DFT results

## Co₇FeSnTa₃ (space group R3m, #160)
PBEsol+DMFT results
maximum long-time d-shell magnetic moment in the paramagnetic phase: 0.939 Bohr magnetons
largest unscreened (instantaneous) d-shell local moment: 1.968 Bohr magnetons
mass enhancement m*/m: 1.572

## AgBi₂Pd₉ (space group P4/mmm, #123)
PBEsol results
lowest zone-centre optic mode frequency (negative when imaginary): 53.88 cm-1

## Cu2HgSnSSe3 (space group Cm), -0.5% uniaxial strain along [001]
r2SCANh results
computed minimum direct band gap: 0.349 eV

## WV3O8 (space group Immm)
r2SCAN results
ρ_calc: 6.195 g/cm^3
average nearest-neighbor distance ⟨d_NN⟩: 1.923 Å
a-axis lattice constant: 5.851 Å
lattice parameter b: 6.467 Å
unit-cell parameter c: 6.583 Å
average nearest-neighbor distance at the 6-coordinate V site: 1.970 Å

## BiS₆ScY₂ (space group C2/m, #12)
r2SCAN results
conduction-band effective mass: 0.38 m0

## AlCZr₃ (space group Pm3̄m, #221), biaxial ε_∥ = -1%, (001) plane
r2SCAN results
electronic DOS in a window of about ±0.2 eV centered on the Fermi energy: 0.420 states/eV per atom
E_strained − E_unstrained: 3.827 meV per atom
average of the two in-plane principal stresses (tension taken as positive): -3.383 GPa

## PdPt₅Ta₄ (space group P4/mmm, #123)
HISS+SOC results
computed E_gap: 0.00 eV

## Pd4Ag2Au (space group Immm)
r2SCAN results
average volume per atom: 15.9 Å^3/atom

## AlAs₂In₂P (space group Pm, #6)
LDA results
remark: doubtful: the gap is so narrow that the bands may be inverted
directional harmonic mean hole mass ⟨1/m_h*⟩⁻¹: 0.061 m0

## SrMgAg5 (space group I-4m2)
PET-MAD-S 1.6 (machine-learned potential) results
Hill-averaged shear modulus G_H: 24.61 GPa
VRH-averaged elastic modulus E: 64.93 GPa
c11: 94.32 GPa
c12: 53.85 GPa
c13: 32.41 GPa
c33: 112.8 GPa

## MgN₂Zr (space group I4₁/amd, #141)
PET-MAD-S 1.6 (machine-learned potential) results
average volume per atom: 11.4 Å^3/atom

## As₅B₂In₄Sb (space group P3m1, #156)
r2SCAN results
E_form: 0.10 eV/atom

## Au₉MnPt₂ (space group P4/mmm, #123)
LDA results
magnetic moment per atom: 0.37 μB per atom

## ordered In₀.₈Al₀.₂P₀.₈Sb₀.₂ (space group Imm2, #44), under 1 GPa
PBEsol results
50th-percentile optical transition energy: 3.829 eV

## AgLaO₈SSe (space group P3m1, #156)
r2SCAN results
conduction-band effective mass: 0.63 m0

## ordered GaAs₀.₄Sb₀.₆ (space group I4̄m2, #119), under uniaxial strain of +0.8% in the [110] direction
r2SCAN results
computed minimum direct band gap: 0.333 eV

## CaGeHfO₇Si (space group P1, #1)
MACE-MPA-0+D3(BJ) (machine-learned potential) results
remark: without LO-TO splitting
maximum zone-center phonon frequency (no LO-TO splitting): 920 cm-1

## scheelite-type GeHfO₄
r2SCAN results
50th-percentile optical transition energy: 10.15 eV

## Mg3Mn3Se2Te4 (space group P3m1)
PBEsol results
c44: 10.15 GPa
largest single-site spin moment (m_max): 4.290 Bohr magnetons
Voigt-Reuss-Hill Poisson ratio ν_VRH: 0.380
speed of sound (longitudinal, polycrystalline): 3.722 km s⁻¹
shear sound speed (polycrystalline): 1.637 km s⁻¹
Debye temperature from elastic constants: 177.9 K

## NbO₆Pb₂Y (space group C2/m, #12), biaxial ε_∥ = +0.8%, (001) plane
HSE06 results
computed E_gap: 3.11 eV

## ordered Sc₀.₁₂₅In₀.₇₅Ga₀.₁₂₅N (space group P3m1, #156)
r2SCAN results
directional harmonic mean hole mass ⟨1/m_h*⟩⁻¹: 0.313 m0
50th-percentile optical transition energy: 5.349 eV

## CCl3F3Ge (space group C2/m)
DD-r2SCANH results
computed E_gap: 9.27 eV

## Ca₃MnNiO₆ (space group R3̄c, #167), biaxially strained by -3.6% in the (112̄0) plane, cell otherwise fixed
TASK results
remark: not the ground state
largest single-site spin moment (m_max): 2.903 Bohr magnetons
expt.: unstrained Ca3MnNiO6 (R-3c): ordered moment 2.2 μB (for Mn, neutron powder diffraction)

## CuGe₆Pt₃ (space group R3̄m, #166)
PET-OMat-S (machine-learned potential) results
remark: without LO-TO splitting
maximum zone-center phonon frequency (no LO-TO splitting): 246 cm-1

## C4H6N2S3 (space group P21/c)
mBEEF results
remark: doubtful: it includes the strain energy of another functional's geometry
E_form: -0.02 eV/atom

## Fe₂O₅Rb₆ (space group Cm, #8)
r2SCAN results
mean first-shell distance ⟨R⟩ for the Rb site: 2.901 Å

## C₆H₁₇PN₂O₅ (space group P1̄, #2)
rVV10 results
remark: doubtful: the cell isn't fully relaxed
bulk modulus B_0: 21 GPa

## BaMoSe₃ (space group P6₃/mmc, #194), under 1 GPa
MS1 results
average volume per atom: 25.9 Å^3/atom

## AlCo₂Nb (space group Fm3̄m, #225), lattice fixed to that of NbIr₂Al
r2SCAN results
average nearest-neighbor distance ⟨d_NN⟩: 2.707 Å
average nearest-neighbor distance at the 8-coordinate Co site: 2.707 Å

## CrTi2HfN4 (space group Cmmm)
WC results
magnetic moment per atom: 0.13 μB per atom

## Pd4Co4Si3Ge (space group I4mm)
r2SCAN results
average volume per atom: 12.8 Å^3/atom

## C₅H₅I₃Zr (space group P2₁/m, #11), under 1.5 GPa
HSE06+D3 results
average volume per atom: 17.7 Å^3/atom